tetragonal SrTiO3 in I4/mcm by GW (G0W0 from PBE) → calculated band gap Eg 3.41 eV; vs experimental value: band gap = 3.25 eV (perovskite, single crystal, 8 K, time-gated photoluminescence)
AlInO3 in P63/mmc, #194, neutral oxygen monovacancy (3-fold site), 30-atom cell, from the pure elements by RPBE → formation energy E_f 5.84 eV
ordered Ga0.25Al0.75P0.25Sb0.75 in Pm, #6 by PBEsol+D3 → electron effective mass m* 0.21 m₀
tin monocarbide in P63mc, #186, boron atom occupying a carbon lattice site (site 2 of 2), 6.25% B by PBE+D3(BJ) → calculated largest spacing between adjacent energy levels near the Fermi level 0.705 eV, calculated electronic gap between occupied and empty levels 0.000 eV
vulcanite cupric telluride, nanosheet, 4 layers by r2SCAN+D3(BJ) → work function φ 4.66 eV
ordered HfS1.5Se0.5 in Cm, #8 by DFT (LDA) → calculated band gap Eg 0.72 eV
magnesium metasilicate in C2/m, #12 by DFT-PBEsol → lowest zone-centre optic mode frequency (negative when imaginary) 164.4 cm⁻¹, average high-frequency dielectric constant 3.195; vs experimental value: MgSiO3 (Pbca): electronic permittivity = 2.69 (along b, 60 K, polarised infrared reflectance)
TaWS4, neutral W vacancy in a sheet, 36-atom cell by DFT (LDA) → mean density of states in a window of roughly ±0.4 eV centred on EF 0.481 states/eV per atom
hafnium dioxide(101) in P42/nmc, #137, 11.9 Å film by HSE06@PBE → calculated band gap Eg 5.99 eV; vs experimental value: bulk HfO2 (amorphous): band gap = 5.7 eV (electron energy loss spectroscopy)
nickel trialuminide(11-20) in R-3m, #166, 7.2 Å film by MACE-MPA-0 (machine-learned potential) → E_surf 1.18 J/m²
LaNiSi(110) in I41md, #109, 7.3 Å film by DFT (LDA) → work function φ 3.64 eV
Cd4TeSe2S in P-42m by PBE+D3 → electron effective mass m* 0.06 m₀
N2NiO6 in Pa-3, #205, phosphorus atom occupying a nitrogen lattice site, 1 in 8 by DFT-r2SCAN → net magnetic moment of the simulation cell (spin only) 8 μ_B, maximum site-projected spin moment 1.696 μ_B
tantalum(V) oxide(110) in Cmmm, #65, 3.7 Å film by DFT-PBE (remark: doubtful: it includes the strain energy of another functional's geometry) → E_surf 0.54 J/m²
rock-salt TiN in Fm-3m by DFT-PBE → mean density of states in a window of roughly ±0.2 eV centred on EF 0.408 states/eV per atom, mean carrier speed at the Fermi energy 7.249 10⁵ m/s
ordered Hf0.5Zr0.5Al3 in I4mm, #107, scandium atom occupying a hafnium lattice site, 20% Sc by DFT-PBE → mean density of states in a window of roughly ±0.4 eV centred on EF 0.275 states/eV per atom